{"compound": "hexagonal titanium(II) sulfide", "space_group": "P6_3/mmc", "system": "+2.25% biaxial strain in the (0001) plane, other dimensions held", "method": "DFT (PBE)", "electronic density of states near the Fermi level (within about 0.2 eV) [states/eV per atom]": 0.738, "average Fermi velocity [10⁵ m/s]": 2.583, "ΔE vs. the undeformed cell [meV per atom]": 13.24, "average in-plane normal stress (+ tensile, − compressive) [GPa]": 5.819}
{"compound": "half-Heusler HfNiSi", "system": "at 8 GPa", "method": "DFT (PBEsol)", "remark": "without LO-TO splitting", "highest optical phonon frequency at Γ [cm⁻¹]": 334}
{"compound": "cubic MnGa4 intermetallic", "space_group": "Im-3m", "system": "+2.4% biaxial strain in the (001) plane, other dimensions held", "method": "PET-OMat-S (machine-learned potential)", "ΔE vs. the undeformed cell [meV per atom]": 12.10, "average in-plane normal stress (+ tensile, − compressive) [GPa]": 4.171}
{"compound": "orthorhombic Pb2SnTiO6 (lead tin titanium oxide)", "space_group": "Pmm2", "method": "DFT (PBEsol)", "heat of formation [eV per atom]": -1.91}
{"compound": "Na2SeO3", "space_group": "P321", "system": "+2.25% biaxial strain in the (0001) plane", "method": "DFT (PBEsol)", "V/N [Å³ per atom]": 14.7, "lab value": "unstrained Na2SeO3 (P21/c): volume = 14.03 Å³/atom (293 K, diffraction)"}
{"compound": "hexagonal titanium arsenide", "space_group": "P6_3/mmc", "method": "DFT (PBE)", "heat of formation [eV per atom]": -0.93}
{"compound": "hexagonal NbMoCo6 intermetallic", "space_group": "P-6m2", "system": "-0.75% uniaxial strain along [0001]", "method": "DFT (PBE)", "strain averaged over the two transverse directions [%]": 0.182}
{"compound": "Ag2CoMn3O8", "space_group": "R3m", "method": "PBE+U", "unit cell dimension a [Å]": 6.050, "c-axis lattice parameter [Å]": 15.62}